First-principles data

r2SCAN+U run on trigonal MoNa3O8P2 (space group P-3m1, #164) finished: average electron effective mass = 2.90 mₑ
r2SCAN+rVV10 run on monoclinic ClI3U (space group C2/m, #12) finished: average electron effective mass = 2.80 mₑ
r2SCAN+rVV10 run on KCdBr2F (space group P21/m) finished: average electron effective mass = 0.41 mₑ
r2SCAN run on triclinic As4La2O9 (space group P-1, #2) finished: average electron effective mass = 3.00 mₑ
r2SCAN+rVV10 run on tetragonal F3OSb (space group P4_2/mnm, #136) finished: average electron effective mass = 0.63 mₑ
r2SCAN run on trigonal F6HfKLi (space group P-31c, #163) finished: average electron effective mass = 0.73 mₑ
r2SCAN+rVV10 run on triclinic AgCl8H2Tc (space group P-1, #2) finished: average electron effective mass = 2.20 mₑ
r2SCAN+rVV10 run on monoclinic SrSn2Cl6·5H2O (space group C2/c, #15) finished: average electron effective mass = 3.00 mₑ
r2SCAN+U run on tetragonal Fe2La2O7Ra (space group I4/mmm, #139) finished: average electron effective mass = 22.00 mₑ
r2SCAN run on chalcopyrite GaInP2 finished: average electron effective mass = 0.11 mₑ; vs experiment: GaInP2 (alloy, F-43m): electron mass 0.092 m_e (film, optically detected cyclotron resonance)
r2SCAN+rVV10 run on monoclinic AlInSe3 (space group C2/m, #12) finished: average electron effective mass = 0.31 mₑ
r2SCAN run on orthorhombic Au3ClLa4O4 (space group Amm2, #38) finished: average electron effective mass = 0.89 mₑ
r2SCAN+rVV10 run on rhombohedral AgBi2S6U (space group R3, #146) finished: average electron effective mass = 10.00 mₑ
r2SCAN+rVV10 run on orthorhombic Hg2O4Si (space group Fddd, #70) finished: average electron effective mass = 0.43 mₑ
r2SCAN run on monoclinic FeNNa (space group P2_1/c, #14) finished: average electron effective mass = 1.40 mₑ
r2SCAN+rVV10 run on hexagonal At2Pb (space group P6_3mc, #186) finished: average electron effective mass = 0.24 mₑ